DFT results

According to r2SCAN, the nickel manganese silicide Ni2MnSi in I4/mmm, No. 139 has a density ρ of 7.31 g/cm³, a ΔE vs. competing phases of 70 meV/atom, a cohesive energy of the solid of 4.74 eV per atom and an electronic density of states at the Fermi level N(EF) of 0.54 per eV per atom.
At the r2SCAN level, ScCuZnP2 in P3m1 shows a ΔHf of -0.82 eV per atom.
As measured, AsI3 (R-3) has a formation enthalpy of -58.158 kJ/mol (298.15 K). According to r2SCAN+D4, rhombohedral AsI3 in R-3 has a ΔHf of -0.19 eV per atom.
At the HSEsol level, the silver lead tin telluride Ag4PbSnTe4 in P4mm, No. 99 shows a computed Eg (direct) of 0.63 eV and a density ρ of 8.12 g/cm³.
In the lab, YCo2 (Fd-3m) shows a volume of 15.65 Å³/atom (diffraction). At the r2SCAN level, cubic Laves phase YCo2 shows an average volume per atom of 15.4 Å3/atom.
According to r2SCAN+U, Cs9Mn5F24 in P4/mmm has an average volume per atom of 19.4 Å3/atom.
At the r2SCAN+rVV10 level, Ga2(NH2)F5 in C2, No. 5 shows a ΔHf of -2.14 eV per atom.
At the r2SCAN level, NiIn2Sn intermetallic in Cmcm, No. 63 shows a density ρ of 7.89 g/cm³, a ΔE vs. competing phases of 69 meV/atom, a cohesive energy of the solid of 3.26 eV per atom and an electronic density of states at the Fermi level N(EF) of 0.42 per eV per atom.
At the r2SCAN+U level, the nickel aluminum oxide Ni7Al2O10 in P-3m1, No. 164 (remark: the magnetic order is undecided) shows a largest site-resolved magnetic moment of 1.68 μ_B and a Js of 0.13 T.
According to r2SCAN, Li2Mn2(SO4)3 in Fmm2 (element: Li) has an average binding energy of the Li atoms of 4.30 eV per atom, an average potential vs. Li metal for complete Li removal of 4.30 V, a ΔV/V0 on Li insertion (V0 = volume of the Li-free host) of 0.9 % and an average deinsertion voltage Vav (100% of Li removed) of 4.30 V.
At the r2SCAN+U level, ScCrF6 in R32 shows a largest site-resolved magnetic moment of 2.40 μ_B, a Js of 0.00 T and a lowest energy among non-FM spin configurations, referenced to FM of -7 meV per magnetic atom.
At the HSE06 level, Na2BiSb in P212121 shows a computed Eg (direct) of 0.67 eV.